DFT results

[PET-OMAD-S (machine-learned potential)] KSn2PCl6 (P4/mmm): formation energy per atom = -0.6 eV per atom
[r²SCAN] LaPt5 (P6/mmm), -1.6% strain applied along the [1-100] axis: a-axis lattice constant = 5.367 Å, lattice parameter c = 4.420 Å, theoretical density = 16.59 g cm⁻³, ⟨dNN⟩ = 2.753 Å, minimum first-shell distance around Pt = 2.683 Å, longest Pt–X distance (X = first-shell neighbor) = 2.732 Å [experiment: unstrained LaPt5 (P6/mmm): a = 5.39, c = 4.38 Å (quoted from Pearson's handbooks)]
[HSE06] BiSbTe3 (R3m): theoretical VBM–CBM gap = 0.3 eV
[PBE+D3(BJ)] PtNiTe2 (R3m): formation energy per atom = -0.2 eV per atom
[r²SCAN] LiFePO4 (I-4) (remark: doubtful: it includes the strain energy of another functional's geometry): energy relative to the Pnma phase = 71.16 meV/atom
[revPBE] MgY (P-6m2): volume per atom = 29 Å³ per atom [experiment: MgY (Pm-3m): volume 27.65 Å³/atom (diffraction)]
[PET-OMat-S (machine-learned potential)] YSc2In2N5 (R3m), (0001) plane strained biaxially by +0.8%: volume per atom = 13 Å³ per atom
[r²SCAN] ordered Sn0.5Si0.5O2 (Cmmm), shear strain of +4.5% between the [001] and [010] directions: ε(0) = 13
[mBJ] ordered Mg0.5Zn0.5O (P3m1), (0001) plane strained biaxially by -3%: theoretical VBM–CBM gap = 3.4 eV [experiment: Mg0.5Zn0.5O (alloy): band gap 4.5 eV (film)]
[LDA] corundum-type In2O3 (R-3c), (0001) plane strained biaxially by -2%: theoretical VBM–CBM gap = 1.2 eV [experiment: unstrained In2O3 (corundum (α), R-3c): optical gap 3.7 eV]
[HSE06@PBE] SrMgBr4 (R-3m): theoretical min. direct gap = 4.257 eV
[LDA] AgCrSeTe (R3m): volume per atom = 22 Å³ per atom
[PBE] Sc2GaAlO6 (R3), at 10 GPa (remark: doubtful): hole effective mass (harmonic mean over directions) = 1.141 m_0
[PBE] RuWO5 (I4mm): magnetic moment = 0.2 Bohr magnetons per atom
[AM05] InGaAlP3 (P3m1), under biaxial strain of +2% in the (0001) plane, other dimensions fixed: theoretical VBM–CBM gap = 1.0 eV
[PBEsol] ordered Ga0.5Al0.5Bi (P3m1): lowest optical phonon frequency at Γ (imaginary shown as negative) = 25.38 cm-1